At the DFT (r2SCAN) level, La₃Ti₄O₁₂ [Amm2] shows a cell volume per atom of 12.4 Å^3/atom.
According to r2SCAN+rVV10, LiSrAlSb₂ [P3m1] has a cell volume per atom of 27.8 Å^3/atom.
At the DFT (PBE) level, Li₅SiN₃ [C2/m] shows a cell volume per atom of 8.9 Å^3/atom.
According to r2SCAN+rVV10, NaLi₂AlF₆ [P1̄] has a cell volume per atom of 9.6 Å^3/atom.
According to r2SCAN+U, CaMnO3 [Pm-3m] has a cell volume per atom of 10.4 Å^3/atom.
At the r2SCAN+rVV10 level, LiCaCo(OH)₆ [R3] shows a cell volume per atom of 8.0 Å^3/atom.
At the DFT (r2SCAN) level, TiWC₂ [R3̄m] shows a cell volume per atom of 10.2 Å^3/atom.
In experiments on VC (Fm-3m), the volume is 9.14 Å³/atom (diffraction). According to r2SCAN+rVV10, rock-salt VC [Fm-3m] has a cell volume per atom of 8.9 Å^3/atom.